DFT results

formula	symmetry	theory	result	experiment
Sc4NiRh2Pt	R-3m	DFT-r2SCAN	platinum 5d occupation number per atom 9.0; centre of gravity of the occupied Pt 5d states with respect to the Fermi energy -4.13 eV	-
Ni2IrPt	P4/mmm	DFT-r2SCAN	C11 429 GPa; C12 162 GPa; C13 200 GPa; C33 323 GPa; C44 151 GPa; C66 92.6 GPa	-
Ac2O2Te	I4/mmm	DFT-r2SCAN	rate of change of the band gap with pressure 17.7 meV/GPa; calculated band-gap deformation potential dE_g/d ln V -1.13 eV; calculated rate of change of the minimum vertical gap with the natural logarithm of volume -0.96 eV; bulk modulus 64.3 GPa	-
KTbS2	R-3m	r2SCAN+rVV10	V/N 26 Å3/atom	volume = 25.94 Å³/atom (295 K, diffraction)
CeYO2I2	P4mm	r2SCAN+rVV10 shifted to the HSE06 gap	real part of the refractive index at 589 nm with the electric field perpendicular to c 2.03; refractive index at 589 nm for light polarized along c 1.94	-
HfOsAs	P-62m	DFT-r2SCAN	imaginary part of the interband dielectric function at 3 eV 18; imaginary part of the interband dielectric function at 5 eV 12	-
Fe2PaTiO6	P1	DFT-HSE06	maximum absolute site-projected moment within Fe spheres 3.41 μB; maximum absolute site-projected moment within Ti spheres 0.67 μB	-
WP4O13	P-1	r2SCAN+rVV10	hull distance 75 meV atom⁻¹; atomization energy per atom 5.48 eV/atom; calculated density 3.78 g/cm³; spin-orbit-corrected formation energy per atom -2.165 eV/atom	-